Calculated properties

- L12 lanthanum tristannide (space group Pm-3m), +0.75% uniaxial strain along [001]: r²SCAN calculated band gap 0.00 eV; vs lab value: unstrained LaSn3 (Pm-3m): band gap 0 eV (a metal, no gap)
- W2Mo2Se3Te5 (space group Pm), -0.75% biaxial strain in the (001) plane: optB88-vdW density of states within about 0.4 eV of the Fermi level 0.293 states/eV per atom
- PtAg (space group Pm-3m): PBE (remark: doubtful: it includes the strain energy of another functional's geometry) energy relative to the P63/mmc structure 204.1 meV/atom
- CdZn3SeTe3 (space group P3m1): PBE+D3(BJ) hole mass (harmonic mean over directions) 0.215 m_e
- Ga3InN4 (space group Amm2): PBE calculated band gap 0.83 eV; vs lab value: Ga3InN4 (alloy, P63mc): band gap 2.55 eV (film, 105 nm, 295 K, optical transmission)
- Cs2FBr (space group P4/mmm), on the lattice of Tl2FBr: LDA calculated band gap 3.55 eV
- BiSbTe3, nanosheet, +1% biaxial strain in its plane: PBE calculated band gap 0.72 eV
- La2MnCoPb2 (space group P-4m2): LDA (VWN) net moment 0.66 μB/atom